| formula | symmetry | system | functional | result | observed |
|---|---|---|---|---|---|
| Co9AgCu2 | P-1 | P-1 order with 67% unlike pairs | HSE06 | calculated band gap 0.0 eV | - |
| C10H8N2 | P21/c | pressure: 4.5 GPa | HSE06+D3 | calculated Eg (direct) 3.812 eV; directionally averaged hole effective mass (harmonic mean) 2.204 m_e | - |
| Zr2AgAuZn4 | Amm2 | - | SOGGA | DOS near EF (about ±0.2 eV) 0.467 states/eV per atom | - |
| KTlO | C2/m | -1.2% [010] uniaxial strain | WC | volume per atom 23 A^3/atom | unstrained KTlO (C2/m): volume 23.41 Å³/atom (diffraction) |